DFT results

tetragonal ScTe (No. 129) was studied in DFT-r2SCAN, where its cell volume per atom equals 25.7 Å³ per atom. Measurements on ScTe (P63/mmc) find a volume of 24.71 Å³/atom (293 K, diffraction).

monoclinic GaCuTeSe (No. 9) was studied in DFT-PBEsol, where its cell volume per atom equals 24.1 Å³ per atom.

HfZrSe2Te2 (Cm) (+3% biaxial strain in the (100) plane) was studied in rVV10, where its cell volume per atom equals 29.9 Å³ per atom.

wurtzite SiGe (P63mc) was studied in DFT-r2SCAN, where its cell volume per atom equals 21.3 Å³ per atom.

tetragonal PdAu (No. 141) was studied in TM, where its cell volume per atom equals 15.9 Å³ per atom.

Mg2Cd3SeTe4 (R3m) (+1.6% biaxial strain in the (10-10) plane) was studied in DFT-r2SCAN, where its cell volume per atom equals 33.8 Å³ per atom.

tetragonal SnInAu (No. 131) was studied in DFT (LDA), where its cell volume per atom equals 23.3 Å³ per atom.

Within DFT-PBEsol, trigonal WHf3Ti2C3 (No. 156) is found to have a cell volume per atom of 14.3 Å³ per atom.